Ru₂SrBaO₆ (Imm2)
functional: HSE06
maximum site-projected spin moment: 1.147 μ_B

(11-20) NiAs-type chromium(II) telluride surface, 8.1-Å-thick slab
functional: HSE06
maximum site-projected spin moment: 3.902 μ_B

CrCuBr₄ (P2/m)
functional: HSEsol
maximum site-projected spin moment: 3.015 μ_B

Mn2VPO7 (Cm)
functional: WC
maximum site-projected spin moment: 4.328 μ_B

Bi₂MnTe₄ (R-3m), 2D sheet, 1 ML
functional: rSCAN
maximum site-projected spin moment: 4.331 μ_B

Ba2FeNbO6 (P4/mmm)
functional: HSE06
remark: not the ground state
maximum site-projected spin moment: 4.214 μ_B

Cr2I5Cl, sheet
functional: PBE
maximum site-projected spin moment: 2.992 μ_B

Al16As4PN11 (I-42m)
functional: SCAN
remark: doubtful: the moment doesn't fit the electron count, so bands are partly filled on this k-mesh
maximum site-projected spin moment: 0.103 μ_B

hausmannite (manganomanganic oxide)
functional: r2SCAN
remark: not the ground state
maximum site-projected spin moment: 3.975 μ_B
expt.: ordered moment = 4.2 μB (give or take 0.1, for Mn²⁺ on the tetrahedral site, the largest, at 10 K, by neutron diffraction, on a powder of the natural mineral)

(100) VHfO₄ surface (P2₁), 4.8-Å-thick slab
functional: PBEsol+U
maximum site-projected spin moment: 0.988 μ_B

quartz-type germanium(IV) oxide, substitutional N impurity at the O site (NO), doped with 5.56% nitrogen
functional: PBEsol
remark: doubtful
maximum site-projected spin moment: 0.308 μ_B

NbTiO₄ (I-4m2)
functional: PBE
maximum site-projected spin moment: 0.324 μ_B

V₂TiHfO₈ (Pm)
functional: HSE06
maximum site-projected spin moment: 1.042 μ_B

MnS2 (Pa-3), (001) surface, 5.5 Å film
functional: LDA
maximum site-projected spin moment: 2.833 μ_B

Ru₁₅CoGe₈Si₈ (P1)
functional: PBE
maximum site-projected spin moment: 0.810 μ_B

AlVO₃ (R-3)
functional: PBEsol
maximum site-projected spin moment: 1.452 μ_B

chromium(III) nitride (I4/mmm)
functional: PBEsol
maximum site-projected spin moment: 1.872 μ_B
expt.: CrN (NaCl type): ordered moment = 2.4 μB (for Cr, low temperature, neutron diffraction)

H2CuSO5 (P-1)
functional: LDA+U
maximum site-projected spin moment: 0.750 μ_B

Ti₃La₄O₁₂ (R-3), substitutional Hf impurity at the La site (HfLa) (6-fold site), 1 out of 8
functional: PBE
maximum site-projected spin moment: 0.235 μ_B

ordered Ga₀.₅Al₀.₅N (P3m1), substitutional Mn impurity at the Al site (MnAl) (site 1 of 2), 1 out of 8
functional: PBE
maximum site-projected spin moment: 3.503 μ_B

SrS2 (I4/mcm), P substituting for S, 1 in 16
functional: r2SCAN
maximum site-projected spin moment: 0.258 μ_B

Mn₂SmSi₂ (I4/mmm)
functional: PBEsol
maximum site-projected spin moment: 5.365 μ_B

MnSb₂F₁₂ (P-1), 2D sheet, 1 ML
functional: LAK
maximum site-projected spin moment: 4.624 μ_B

(010) dilithium cuprate surface (Immm), 7.4-Å-thick slab
functional: r2SCAN
maximum site-projected spin moment: 0.609 μ_B